DFT results

PBEsol predicts that Ge5Si9 (space group Imm2) has a calculated smallest direct gap of 0.221 eV.
PBE predicts that ordered W0.5Mo0.5O3 (space group No. 11) (at a pressure of 12 GPa) has a calculated smallest direct gap of 0.190 eV.
HSE06+D3(BJ) predicts that cubic CsPbBr3 (space group Pm-3m) (+3% uniaxial strain along [110]) has a calculated smallest direct gap of 2.034 eV.
r²SCAN0 gives rutile MnF2 (space group P42/mnm) a calculated smallest direct gap of 6.174 eV and a largest spin moment on one atom of 4.663 μB. When MnF2 (P42/mnm) is measured, the band gap is 9.0 eV (rutile) and the ordered moment is 5.12 μB (for Mn, neutron powder diffraction).
PBEsol predicts that lead zirconate titanate 50/50 (space group No. 123) has a calculated smallest direct gap of 2.198 eV.
r²SCANh predicts that ZrHfO4 (space group P21) (on the lattice of ZrTiO4) has a calculated smallest direct gap of 5.603 eV.
HSEsol predicts that cubic tungstic oxide ((110)-plane biaxial strain: +1.6%) has a calculated smallest direct gap of 2.670 eV. When unstrained WO3 (P21/c) is measured, the smallest direct gap is 3.5 eV (direct optical gap, photoelectrochemical).
HSE06 gives Y2F3Cl3 (space group No. 187) a calculated smallest direct gap of 5.747 eV.
HSE06@PBE gives Zr2HfPb3O9 (space group No. 156) a calculated smallest direct gap of 4.111 eV.
HSE06 predicts that wurtzite aluminium nitride has a calculated smallest direct gap of 5.552 eV. When AlN (P63mc) is measured, the band gap is 6.28 eV (hexagonal, 0 K).
revTPSS predicts that ordered Sn0.25Si0.75O2 (space group No. 5) (+3% [010] uniaxial strain) has a calculated smallest direct gap of 3.827 eV.
LDA (VWN) gives 4H-cadmium(II) iodide a calculated smallest direct gap of 2.112 eV. Experimentally, it has a smallest direct gap of 3.8 eV (at an unstated temperature, by optical reflectivity, on a single crystal).
PBE0@PBE gives chalcopyrite zinc tin diphosphide (space group No. 122) (+1.5% [001] uniaxial strain) a calculated smallest direct gap of 2.226 eV. As measured, unstrained ZnSnP2 (I-42d) has a band gap of 1.45 eV (298 K).
HSE06@PBE gives AlGa3P3As (space group No. 8) (under uniaxial strain of +3% in the [010] direction, other dimensions fixed) a calculated smallest direct gap of 2.039 eV.
vdW-DF gives SnZrSr2O6 (space group No. 38) a calculated smallest direct gap of 2.979 eV.
PBE0@PBE gives GaAl5P6 (space group Cm) (+2% biaxial strain in the (100) plane) a calculated smallest direct gap of 3.097 eV.